{"formula": "cubic InPd3", "sg": "Pm-3m", "xc": "PET-OMat-S (machine-learned potential)", "average volume per atom [Å3/atom]": 16}
{"formula": "T-TaYO4", "sg": "I41/a", "xc": "SevenNet-0 (machine-learned potential)", "average volume per atom [Å3/atom]": 13, "experimental value": "TaYO4 (P2/c): volume 12.21 Å³/atom (diffraction)"}
{"formula": "tetragonal PtCsFrH2", "sg": "P4/nmm", "case": "(4+4) SL", "xc": "PET-MAD-S 1.6+D3(BJ) (machine-learned potential)", "average volume per atom [Å3/atom]": 26}
{"formula": "tetragonal SnZnHf4", "sg": "P4/mmm", "case": "(1+1) SL", "xc": "MACE-MPA-0 (machine-learned potential)", "average volume per atom [Å3/atom]": 21}
{"formula": "orthorhombic Ga2Co2Sr", "sg": "Fddd", "xc": "r2SCAN+rVV10", "average volume per atom [Å3/atom]": 18}
{"formula": "Pt3Mg2In", "sg": "P4/mmm", "xc": "PET-OMat-S (machine-learned potential)", "average volume per atom [Å3/atom]": 17}
{"formula": "trigonal Ni2SrBaS6", "sg": "P-3m1", "case": "(2+2) SL", "xc": "PET-OMat-S (machine-learned potential)", "average volume per atom [Å3/atom]": 21}
{"formula": "hexagonal ordered Zr0.5Ti0.5Te", "sg": "P-6m2", "case": "(1+1) SL", "xc": "SCAN", "average volume per atom [Å3/atom]": 22}
{"formula": "orthorhombic W3Cr", "sg": "Immm", "xc": "r2SCAN meta-GGA", "average volume per atom [Å3/atom]": 15}
{"formula": "Si", "sg": "P43212", "xc": "SevenNet-0 (machine-learned potential)", "average volume per atom [Å3/atom]": 18, "experimental value": "Si (Fd-3m): volume 20.02 Å³/atom (diffraction)"}
{"formula": "Ni4SnBiSb2", "sg": "Pmm2", "case": "2 + 2 superlattice", "xc": "PET-OMat-S (machine-learned potential)", "average volume per atom [Å3/atom]": 17}
{"formula": "rhombohedral La2SrBaN2O2", "sg": "R3m", "case": "(1+1) SL", "xc": "HSE06 hybrid DFT", "average volume per atom [Å3/atom]": 19}
{"formula": "orthorhombic VWS4", "sg": "Cmm2", "xc": "rev-vdW-DF2", "average volume per atom [Å3/atom]": 18}
{"formula": "Ag4Au2InSn", "sg": "P3m1", "case": "1 + 1 superlattice", "xc": "GGA-PBEsol", "average volume per atom [Å3/atom]": 19}
{"formula": "monoclinic CaSrRb2AsP", "sg": "Pm", "case": "(2+2) SL", "xc": "HSE06 hybrid DFT", "average volume per atom [Å3/atom]": 36}
{"formula": "tetragonal GaHf4Ge", "sg": "P4/mbm", "case": "(2+2) SL", "xc": "r2SCAN meta-GGA", "average volume per atom [Å3/atom]": 19}